Formula & Symmetry & Case & experimental value & Functional & Result \\
\hline
ordered KTa0.5Nb0.5O3 & P4mm, No. 99 & +0.8% biaxial strain in the (001) plane & - & GGA-PBE & lattice constant a 4.044 Å; lattice constant c 8.147 Å; density 5.585 g/cm³; mean distance to the nearest neighbour 2.132 Å; shortest distance from O to its first shell of neighbours 1.890 Å; longest distance from O to its first shell of neighbours 2.026 Å \\
HfZrTi2NbN5 & Imm2, No. 44 & - & - & r²SCAN & lattice constant a 3.121 Å; lattice constant b 4.422 Å; lattice constant c 15.58 Å; density 8.161 g/cm³; mean distance to the nearest neighbour 2.178 Å; shortest distance from Hf to its first shell of neighbours 2.171 Å \\
Ge3Si3N8 & Pm & -0.75% uniaxial strain along [100] & - & GGA-PBEsol & lattice constant a 7.764 Å; lattice constant b 2.999 Å; lattice constant c 7.851 Å; density 4.327 g/cm³; mean distance to the nearest neighbour 1.768 Å; shortest distance from N to its first shell of neighbours 1.737 Å \\
AgAl5S8 & F-43m, No. 216 & - & Ag0.5Al2.5S4 (alloy, spinel, Fd-3m): density 3.26 g/cm³ (X-ray density) & GGA-PBE & lattice constant a 10.19 Å; density 3.135 g/cm³; mean distance to the nearest neighbour 2.362 Å; shortest distance from Al to its first shell of neighbours 2.357 Å; longest distance from Al to its first shell of neighbours 2.539 Å \\
ordered CdS0.875Se0.125 & P3m1, No. 156 & +3% uniaxial strain along [1-100] & - & DFT-LDA & lattice constant a 4.178 Å; lattice constant c 26.57 Å; density 5.086 g/cm³; mean distance to the nearest neighbour 2.508 Å; shortest distance from S to its first shell of neighbours 2.494 Å; longest distance from S to its first shell of neighbours 2.517 Å \\
AuIn2Sb2 & P-1, No. 2 & -1.5% biaxial strain in the (001) plane & - & GGA-PBEsol & lattice constant a 6.403 Å; lattice constant b 6.460 Å; lattice constant c 6.661 Å; density 9.261 g/cm³; mean distance to the nearest neighbour 2.844 Å; shortest distance from In to its first shell of neighbours 2.831 Å \\
ZrSn2S4Se2 & P3m1, No. 156 & - & - & PBE+D3(BJ) & lattice constant a 3.698 Å; lattice constant c 17.52 Å; density 4.918 g/cm³; mean distance to the nearest neighbour 2.604 Å \\
4H-carborundum & - & +1% biaxial strain in the (0001) plane & unstrained SiC (4H, P63mc): a = 3.08 Å (may contain about 1 at% Al, X-ray diffraction), density 3.2 g/cm³ & GGA-PBEsol & lattice constant a 3.110 Å; lattice constant c 10.06 Å; density 3.159 g/cm³; mean distance to the nearest neighbour 1.895 Å; shortest distance from Si to its first shell of neighbours 1.892 Å; longest distance from Si to its first shell of neighbours 1.901 Å \\
K3Li2VF9 & Amm2, No. 38 & - & - & PBE+U & lattice constant a 14.45 Å; lattice constant b 5.720 Å; lattice constant c 5.471 Å \\
In4Ga3P7 & R3m, No. 160 & - & - & GGA-PBE & lattice constant a 4.076 Å; lattice constant c 70.15 Å; density 4.369 g/cm³; mean distance to the nearest neighbour 2.459 Å \\
ordered W0.5Mo0.5S0.75Se1.25 & P3m1, No. 156 & +0.75% biaxial strain in the (0001) plane & - & PBE+D3(BJ) & lattice constant a 3.253 Å; lattice constant c 24.90 Å; density 7.647 g/cm³; mean distance to the nearest neighbour 2.474 Å; shortest distance from Mo to its first shell of neighbours 2.414 Å; longest distance from Mo to its first shell of neighbours 2.530 Å \\
ordered Hf0.4Zr0.6S1.4Se0.6 & P3m1, No. 156 & - & - & rev-vdW-DF2 & lattice constant a 3.673 Å; lattice constant c 29.59 Å; density 5.246 g/cm³; mean distance to the nearest neighbour 2.582 Å; shortest distance from Se to its first shell of neighbours 2.675 Å; longest distance from Se to its first shell of neighbours 2.694 Å \\
Zn2Al3 & C2/m, No. 12 & -1% biaxial strain in the (100) plane & - & GGA-PBEsol & lattice constant a 9.353 Å; lattice constant b 2.776 Å; lattice constant c 6.831 Å; density 4.565 g/cm³; mean distance to the nearest neighbour 2.763 Å; shortest distance from Al to its first shell of neighbours 2.776 Å \\
NbSiC2 & P63mc & - & - & GGA-PBEsol & lattice constant a 3.202 Å; lattice constant c 10.97 Å; density 4.944 g/cm³; mean distance to the nearest neighbour 1.954 Å \\
ordered Ge0.125Si0.875 & I-42m, No. 121 & -1.5% biaxial strain in the (001) plane & - & GGA-PBE & lattice constant a 5.426 Å; lattice constant c 11.14 Å; density 2.727 g/cm³; mean distance to the nearest neighbour 2.362 Å; shortest distance from Ge to its first shell of neighbours 2.408 Å; longest distance from Ge to its first shell of neighbours 2.408 Å \\
CoFe & Imma & +0.8% biaxial strain in the (001) plane & unstrained CoFe (phase not stated): density 8031 kg/m³ & GGA-PBEsol & lattice constant a 2.807 Å; lattice constant b 3.980 Å; lattice constant c 7.891 Å; density 8.648 g/cm³; mean distance to the nearest neighbour 2.409 Å; shortest distance from Co to its first shell of neighbours 2.409 Å \\
Al7P2As5 & R3m & -0.5% biaxial strain in the (0001) plane & - & GGA-PBE & lattice constant a 3.988 Å; lattice constant c 68.86 Å; density 3.285 g/cm³; mean distance to the nearest neighbour 2.432 Å; shortest distance from P to its first shell of neighbours 2.387 Å; longest distance from P to its first shell of neighbours 2.421 Å \\
Ag9InSnBi & P3m1 & - & - & GGA-PBE & lattice constant a 6.080 Å; lattice constant c 7.455 Å; density 9.832 g/cm³; mean distance to the nearest neighbour 2.990 Å \\
ordered WSe0.25S1.75 & Cm, No. 8 & - & - & r2SCAN+D3(BJ) & lattice constant a 25.60 Å; lattice constant b 3.185 Å; lattice constant c 5.513 Å; density 7.857 g/cm³; mean distance to the nearest neighbour 2.414 Å; β of the conventional cell 102.4 ° \\
Cd2SeTe & P3m1 & +0.75% biaxial strain in the (0001) plane & - & GGA-PBE & lattice constant a 4.552 Å; lattice constant c 7.352 Å; density 5.431 g/cm³; mean distance to the nearest neighbour 2.732 Å; shortest distance from Cd to its first shell of neighbours 2.682 Å; longest distance from Cd to its first shell of neighbours 2.861 Å \\
La2FeSnO6 & Fm-3m, No. 225 & at 10 GPa & - & GGA-PBE & lattice constant a 7.944 Å; density 7.266 g/cm³; mean distance to the nearest neighbour 2.142 Å; mean distance from the Fe site to its 6 nearest neighbours 1.971 Å \\
Sc3In2AlN6 & C2/m & -1.6% biaxial strain in the (001) plane & - & GGA-PBEsol & lattice constant a 10.37 Å; lattice constant b 3.123 Å; lattice constant c 8.977 Å; density 5.993 g/cm³; mean distance to the nearest neighbour 2.169 Å; shortest distance from N to its first shell of neighbours 2.096 Å \\
ordered Ge0.75Si0.25 & C2/m, No. 12 & - & - & GGA-PBEsol & lattice constant a 14.75 Å; lattice constant b 3.959 Å; lattice constant c 6.854 Å; density 4.609 g/cm³; mean distance to the nearest neighbour 2.416 Å; β of the conventional cell 117.7 ° \\
anti-CdCl2-type Cs2O & R-3m & - & a = 4.256, c = 18.99 Å (X-ray powder diffraction), density 4.65 g/cm³ & r²SCAN & lattice constant a 4.188 Å; lattice constant c 20.28 Å; density 4.559 g/cm³; mean distance to the nearest neighbour 2.850 Å; shortest distance from Cs to another atom 2.850 Å \\